{"compound": "Bi2S2Te", "space_group": "R3m", "method": "HSE06+D3", "volume [Å³ per atom]": 28.8}
{"compound": "AlB2-type YSi2", "system": "Al incorporated on the Si sublattice (AlSi), 1-in-24 replacement", "method": "rMS-RPBEl", "density of states within about 0.4 eV of the Fermi level [states/eV per atom]": 0.503}
{"compound": "Cs2NbI6", "space_group": "Fm-3m", "method": "PBEsol", "density of states within about 0.4 eV of the Fermi level [states/eV per atom]": 0.731}
{"compound": "RuRh2NiAl4", "space_group": "P4mm", "method": "r2SCAN", "density of states within about 0.2 eV of the Fermi level [states/eV per atom]": 0.247}
{"compound": "Ca2PtAu", "space_group": "P21/m", "method": "SevenNet-l3i5 (machine-learned potential)", "remark": "without LO-TO splitting", "top optical phonon [cm⁻¹]": 184}
{"compound": "Se2Te", "space_group": "C2", "method": "EV93", "reflectance at 589 nm [%]": 62.33, "refractive index at 589 nm": 4.437, "extinction coefficient at 589 nm": 4.190, "refractive index at 193 nm": 1.125, "extinction coefficient at 193 nm": 1.239}
{"compound": "Y8Si3Te3Se", "space_group": "R-3m", "system": "neutral Si vacancy, 30-atom cell", "method": "rev-vdW-DF2", "density of states within about 0.4 eV of the Fermi level [states/eV per atom]": 0.482}
{"compound": "Rh8Co", "space_group": "I4/mmm", "method": "LDA", "remark": "not the ground state", "net moment [μB per atom]": 0.09}
{"compound": "Y4SeS3Te2", "space_group": "C2", "method": "PBEsol", "energy of formation [eV per atom]": -1.86}
{"compound": "Ti2WMoS8", "space_group": "Pmm2", "system": "neutral S vacancy (next to 2 Mo and 1 Ti), 24-atom cell, from the pure elements", "method": "PET-MAD-S 1.6 (machine-learned potential)", "remark": "doubtful: it includes the strain energy of another functional's geometry", "defect formation energy [eV]": 2.64}
{"compound": "CuBiSF2", "space_group": "Cmcm", "method": "HSE06", "lattice constant a [Å]": 3.863, "lattice constant b [Å]": 13.26, "lattice constant c [Å]": 7.206, "density [g/cm³]": 6.163, "mean distance to the nearest neighbour [Å]": 2.252, "shortest distance between two atoms [Å]": 2.151}
{"compound": "Rh3GeBi2", "space_group": "Cmc2_1", "method": "LDA", "remark": "doubtful: it includes the strain energy of another functional's geometry", "energy of formation [eV per atom]": -0.30}
{"compound": "Ru2B3", "space_group": "P6_3/mmc", "system": "P incorporated on the B sublattice (PB) (6-fold site), 1-in-24 replacement", "method": "PBEsol", "substitution energy [eV]": 0.87}
{"compound": "delafossite CuGaO2", "space_group": "R-3m", "method": "PBE0", "theoretical widest gap near the Fermi level [eV]": 3.183, "theoretical gap between filled and empty levels [eV]": 3.183, "observed": "band gap = 2.55 eV (powder, optical absorption)"}
{"compound": "SbVO4", "space_group": "Cmc2_1", "method": "r2SCAN", "energy of formation [eV per atom]": -2.04}
{"compound": "MgZn2N2", "space_group": "P-3m1", "method": "HSE06", "theoretical band gap [eV]": 1.47}
{"compound": "Si2CGe(010)", "space_group": "Cm", "system": "film thickness 5.0 Å", "method": "PBEsol", "surface energy [J/m²]": 1.24}
{"compound": "TaNbCrRu", "space_group": "P4mm", "system": "(110) surface, 6.6 Å film", "method": "PBEsol", "density of states within about 0.2 eV of the Fermi level [states/eV per atom]": 1.016, "spin polarisation near the Fermi level [%]": -24.84, "largest spin moment on one atom [μB]": 1.395}
{"compound": "PdAuSnBi", "space_group": "P3m1", "system": "(11-20) surface, 8.6 Å film", "method": "BLYP", "work function [eV]": 3.91}
{"compound": "ZnO", "space_group": "F-43m", "system": "Ru incorporated on the Zn sublattice (RuZn), 1-in-16 replacement", "method": "r2SCAN", "remark": "doubtful: the moment doesn't fit the electron count, so bands are partly filled on this k-mesh", "net spin moment of the cell [μB]": 4.406, "largest spin moment on one atom [μB]": 2.866}
{"compound": "RhCoPt2(11-20)", "space_group": "R-3m", "system": "film thickness 9.4 Å", "method": "HSE06", "remark": "doubtful: it includes the strain energy of another functional's geometry", "surface energy [J/m²]": 1.93}
{"compound": "RuI3", "space_group": "P-31m", "system": "2D sheet, 2 ML", "method": "HSE06+D3(BJ)", "remark": "doubtful", "electron affinity [eV]": 4.98}
{"compound": "Ti4CoSn", "space_group": "P4/mcc", "method": "HSE06", "density of states within about 0.4 eV of the Fermi level [states/eV per atom]": 0.853}
{"compound": "Pb7S2Se2Te3", "space_group": "C2/m", "system": "neutral missing Pb atom (VPb) (site 1 of 4), 42-atom cell, μ_i = μ_i(pure element)", "method": "SevenNet-0 (machine-learned potential)", "defect formation energy [eV]": 1.07}